Simulation summary

1. Ba2SnPbO6 (P4/mmm): MACE-MPA-0 (machine-learned potential) mean atomic volume 15.6 Å³ per atom
2. Nb3TiO8 (P2/m): MACE-MPA-0 (machine-learned potential) mean atomic volume 11.9 Å³ per atom
3. In4Al2P3Sb3 (P3m1), +1.5% uniaxial strain along [0001]: PBE mean atomic volume 29.7 Å³ per atom
4. TiWO5 (Amm2), +1.2% biaxial strain in the (001) plane: PET-OMAD-S (machine-learned potential) mean atomic volume 13.1 Å³ per atom
5. GeSb2S4 (I-4m2): PBEsol mean atomic volume 22.4 Å³ per atom
6. wurtzite gallium(III) arsenide: PBEsol mean atomic volume 22.7 Å³ per atom; vs experimental value: GaAs (F-43m): volume = 22.59 Å³/atom (diffraction)
7. ordered TaSi1.5Ge1.5C (R3m): r2SCAN mean atomic volume 15.9 Å³ per atom
8. gallium antimonide (GaSb): PBE mean atomic volume 30.0 Å³ per atom
9. RuCo3GeSi3 (R3): PBE mean atomic volume 11.9 Å³ per atom
10. Hf3Sn (Fm-3m): r2SCAN mean atomic volume 21.3 Å³ per atom
11. FeNi (R-3m): vdW-DF-cx mean atomic volume 10.8 Å³ per atom; vs experimental value: FeNi (P4/mmm): volume = 11.49 Å³/atom (diffraction)
12. alpha-cesium antimony chloride (P321): PET-OMAD-S (machine-learned potential) mean atomic volume 32.6 Å³ per atom; vs experimental value: volume = 33.68 Å³/atom (diffraction)